Ru2ZnSi [P4/mmm] / DFT (PBEsol) / ΘD (elastic): 481.4 K
ordered Sn0.25Ge0.25Si0.5O2 [P1] / rigid-ion Morse (force field) / ΘD (elastic): 277.1 K
ordered In0.5Ga0.5P0.25As0.5Sb0.25 [Pmm2] / DFT (PBEsol) (remark: doubtful) / ΘD (elastic): 269.8 K
Sn3PbSeS3 [P4/mmm] / PET-OMat-S (machine-learned potential) / ΘD (elastic): 229.8 K
TiTa2Si6 [C222] / DFT (PBE) / ΘD (elastic): 581.1 K
AlCo [P4/mmm] / DFT (LDA) / ΘD (elastic): 648.3 K; vs experiment: AlCo (Pm-3m): Debye temperature 630 K (calorimetric, adiabatic low-temperature calorimetry)
NaLiSrGeS4 [I-4] / PET-OMAD-S (machine-learned potential) / ΘD (elastic): 246.8 K
ordered CdS0.5Te0.375Se0.125 [P3m1] / Stillinger-Weber (force field) / ΘD (elastic): 248.6 K
ScIn2GaO6 [R3] / DFT (PBE) / ΘD (elastic): 480.5 K
Li4TaBiV2O12 [R3] / DFT (PBEsol) / ΘD (elastic): 460.0 K
PtAu [P4/mmm] / EAM (force field) / ΘD (elastic): 191.9 K
β-Al2TiO5 / DFT (PBEsol) / ΘD (elastic): 791.5 K
LiCuHf2Se5 [Cmcm] / MACE-MPA-0+D3(BJ) (machine-learned potential) / ΘD (elastic): 222.2 K
SnSi2CGe2 [Cm] / PET-MAD-S 1.6 (machine-learned potential) / ΘD (elastic): 406.8 K
MoRuAl4 [Cmmm] / DFT (PBE) / ΘD (elastic): 365.6 K
Ag3Pt [Pm-3m] / EAM (force field) / ΘD (elastic): 240.9 K